Calculated properties

According to r2SCAN+DMFT at 600 K with a fixed double counting, paramagnetic, YCoC (P42/mmc) (double counting: fixed, bands: r2scan, kelvin: 600) has a paramagnet's gap by DMFT of 0.0 eV, a paramagnet's largest lasting local moment along one axis by DMFT of 0.51 μB and a largest instantaneous local moment along one axis by DMFT of 1.48 μB. In experiments on YCoC (P42/mmc), the band gap is 0 eV (a metal, no gap).
At the r2SCAN+DMFT at 600 K with a fixed double counting, paramagnetic level, Pd5Se8 (F-43m) shows a paramagnet's gap by DMFT of 0.0 eV, a mass enhancement by DMFT of 1.04, an electronic heat capacity coefficient γ by DMFT, per formula unit of 9.4 mJ/(mol K²), a largest instantaneous local moment along one axis by DMFT of 0.99 μB and a paramagnet's largest lasting local moment along one axis by DMFT of 0.04 μB.
At the r2SCAN+DMFT at 600 K with a fixed double counting, paramagnetic level, Hf6Nb2Mn11 (R-3m) shows a paramagnet's gap by DMFT of 0.0 eV, a largest instantaneous local moment along one axis by DMFT of 2.35 μB and a paramagnet's largest lasting local moment along one axis by DMFT of 1.10 μB.
According to PBEsol+DMFT at 600 K with U = 3 eV and a fixed double counting, paramagnetic, BaNi2Pd3 (P6/mmm) (u: 3.0, double counting: fixed, kelvin: 600) has a paramagnet's gap by DMFT of 0.0 eV, a mass enhancement by DMFT of 1.40, an electronic heat capacity coefficient γ by DMFT, per formula unit of 27.8 mJ/(mol K²), a paramagnet's largest lasting local moment along one axis by DMFT of 0.40 μB and a largest instantaneous local moment along one axis by DMFT of 1.05 μB.
At the r2SCAN+DMFT at 600 K with a fixed double counting, paramagnetic level, Cu2Sb-type manganese aluminum germanide (P4/nmm) (double counting: fixed, bands: r2scan, kelvin: 600) shows a paramagnet's gap by DMFT of 0.0 eV, a lasting local moment by DMFT of 1.97 μB and an instantaneous local moment by DMFT of 2.6 μB. In the lab, MnAlGe (P4/nmm) shows a band gap of 0 eV (metallic, no gap).
According to PBEsol+DMFT at 600 K with a fixed double counting, paramagnetic, Ti8Co2CuC8 (I4/mmm) (double counting: fixed, bands: pbesol, kelvin: 600) has a paramagnet's gap by DMFT of 0.0 eV, a mass enhancement by DMFT of 2.12, an electronic heat capacity coefficient γ by DMFT, per formula unit of 48.5 mJ/(mol K²), a paramagnet's largest lasting local moment along one axis by DMFT of 0.91 μB and a largest instantaneous local moment along one axis by DMFT of 1.60 μB.
According to r2SCAN+DMFT at 600 K with a fixed double counting, paramagnetic, Co2Zn3 (I4/mmm) (double counting: fixed, bands: r2scan, kelvin: 600) has a paramagnet's gap by DMFT of 0.0 eV, a paramagnet's largest lasting local moment along one axis by DMFT of 0.54 μB and a largest instantaneous local moment along one axis by DMFT of 1.39 μB.
At the r2SCAN+DMFT at 600 K with a fixed double counting, paramagnetic level, MgFe3Ni4Sb4 (P-43m) (double counting: fixed, bands: r2scan, kelvin: 600) shows a paramagnet's gap by DMFT of 0.0 eV, a paramagnet's largest lasting local moment along one axis by DMFT of 2.65 μB and a largest instantaneous local moment along one axis by DMFT of 2.83 μB.
According to PBEsol+DMFT at 600 K with a fixed double counting, paramagnetic, Fe3Co4In (Im-3m) (double counting: fixed, bands: pbesol, kelvin: 600) has a paramagnet's gap by DMFT of 0.0 eV, a paramagnet's largest lasting local moment along one axis by DMFT of 2.50 μB and a largest instantaneous local moment along one axis by DMFT of 2.73 μB.
According to PBEsol+DMFT at 600 K with a fixed double counting, paramagnetic, Co2Pd14S7 (Fmm2) (double counting: fixed, bands: pbesol, kelvin: 600) has a paramagnet's gap by DMFT of 0.0 eV, a mass enhancement by DMFT of 2.01, an electronic heat capacity coefficient γ by DMFT, per formula unit of 98.6 mJ/(mol K²), a paramagnet's largest lasting local moment along one axis by DMFT of 1.29 μB and a largest instantaneous local moment along one axis by DMFT of 1.78 μB.
At the PBEsol+DMFT at 600 K with a fixed double counting, paramagnetic level, V2NiCuSi2 (Pmc21) (double counting: fixed, bands: pbesol, kelvin: 600) shows a paramagnet's gap by DMFT of 0.0 eV, a mass enhancement by DMFT of 1.36, an electronic heat capacity coefficient γ by DMFT, per formula unit of 12.8 mJ/(mol K²), a paramagnet's largest lasting local moment along one axis by DMFT of 0.43 μB and a largest instantaneous local moment along one axis by DMFT of 1.97 μB.
According to r2SCAN+DMFT at 600 K with a fixed double counting, paramagnetic, Nb6Mn6GeSi5 (P-62m) (double counting: fixed, bands: r2scan, kelvin: 600) has a paramagnet's gap by DMFT of 0.0 eV, a paramagnet's largest lasting local moment along one axis by DMFT of 1.16 μB and a largest instantaneous local moment along one axis by DMFT of 2.25 μB.